Calculated properties

BeCo2O4 (Fd-3m, No. 227) was studied in r2SCAN, where its shear modulus equals 145 GPa and its Young's modulus equals 364 GPa.

Within PBE, CaRh3B2 (P6/mmm) is found to have a formation energy of -0.62 eV/atom.

CsAg3S2 (C2/m, No. 12) was studied in PBE, where its formation energy equals -0.40 eV/atom.

Rb2AgVSe4 (Fddd) was studied in r²SCAN+rVV10, where its density equals 4.45 g/cm³, its energy above competing phases equals -27 meV/atom and its cohesive energy equals 3.58 eV/atom.

AgBr2 (I-4, No. 82) was studied in r²SCAN+rVV10, where its calculated band gap equals 0.12 eV.

Hg7Ga11Ge7P25 (P1, No. 1) was studied in r2SCAN, where its formation energy equals -0.22 eV/atom.

Na2PbSiO5 (P4/nmm, No. 129) was studied in r2SCAN, where its formation energy equals -2.02 eV/atom.

Within vdW-DF3-opt2, LiLaO (P4/nmm, No. 129) is found to have an energy above competing phases of 26 meV/atom and a states at Fermi level of 0.31 per eV per atom.

MoP5 (P21/m, No. 11) was studied in r2SCAN, where its net magnetic moment equals 0.00 μB/atom.

AgCoF3 (R-3c, No. 167) was studied in r²SCAN+U, where its formation energy equals -1.89 eV/atom.

BaCdSb2 (I4/mmm, No. 139) was studied in r²SCAN+rVV10, where its density equals 6.44 g/cm³, its energy above competing phases equals 14 meV/atom, its cohesive energy equals 3.05 eV/atom and its states at Fermi level equals 0.15 per eV per atom. As measured, it has a density of 6.56 g/cm³ (SrZnBi2 type, single crystal, X-ray density, X-ray diffraction).

GdYS3 (Cmcm) was studied in r²SCAN+rVV10, where its net magnetic moment equals 1.40 μB/atom.

RbKFe4O8 (P312) was studied in r²SCAN+U, where its largest atomic moment equals 3.41 μB, its magnetisation equals 0.00 T and its lead of parallel spins over the best other order equals -171 meV per magnetic atom.

CaBiF7 (Cmcm, No. 63) was studied in r2SCAN, where its volume equals 18.3 Å³/atom.

Within r2SCAN, rubidium tetrafluoroaluminate (I4/mcm, No. 140) is found to have a net magnetic moment of 0.00 μB/atom.

FeSnO2F2 (Pmn21, No. 31) was studied in r²SCAN+U, where its calculated band gap equals 0.82 eV.

2H-LiNbS2 was studied in PBE, where its bulk modulus equals 82 GPa.

KPtP (P213, No. 198) was studied in HSE06, where its calculated band gap equals 0.00 eV.

Sc3TiNi2 (Fd-3m) was studied in r2SCAN, where its calculated band gap equals 0.00 eV.

ZnBeGe2N4 (I-4, No. 82) was studied in r²SCAN+rVV10, where its density equals 5.62 g/cm³, its energy above competing phases equals 37 meV/atom and its cohesive energy equals 4.68 eV/atom.

Within r²SCANh, Cu2MgZrO4 (P2/m, No. 10) is found to have a net magnetic moment of 0.00 μB/atom.

LiMn2CuN (P4/mmm, No. 123) was studied in PBE, where its volume equals 11.1 Å³/atom.

CoSnAs2O6 (I-42d, No. 122) was studied in r²SCAN+U, where its volume equals 15.4 Å³/atom.

Within r2SCAN, RbSiON (Pca21, No. 29) is found to have a density of 4.09 g/cm³, an energy above competing phases of -35 meV/atom and a cohesive energy of 5.08 eV/atom.

Within r2SCAN, TlCr(SO4)2 (C2/m) is found to have a volume of 14.2 Å³/atom.

Within r²SCAN+D3, cadmium hydroxide (Pmn21, No. 31) is found to have a volume of 9.7 Å³/atom. When Cd(OH)2 (Cm) is measured, the volume is 9.85 Å³/atom (diffraction).

Na2NiCo2S4 (C2/m, No. 12) was studied in HSE06, where its calculated least direct gap equals 2.57 eV.

Within r2SCAN, Nd3Pd3Bi4 (I-43d) is found to have a shear modulus of 17 GPa and a Young's modulus of 48 GPa.

Within LDA, SiB6O11 (C2, No. 5) (compare: mixture) is found to have a volume in LDA of 21.67 Å³ per atom and a formation energy in LDA of -2.680 eV per atom.

InSnGeTe (R-3m, No. 166) was studied in r²SCAN+rVV10, where its formation energy equals -0.21 eV/atom.

Ni2SeBr2 (P-3m1, No. 164) was studied in r²SCAN+rVV10, where its lead of parallel spins over the best other order equals -233 meV per magnetic atom.

Within G0W0 from r²SCAN, NaBaP (P-62m) is found to have a calculated excess of the least direct gap over the band gap by G0W0, before the exciton of 0.00 eV.